First-principles data

Heusler Co₂GaMn [Fm3̄m] (-2.4% uniaxial strain along [110]) was studied in LDA (VWN), where its net magnetization equals 1.01 μB per atom. Experiment gives unstrained Co2GaMn (L21 full Heusler (Cu2MnAl type), Fm-3m) a saturation moment per atom of 1.012 μB (magnetometry).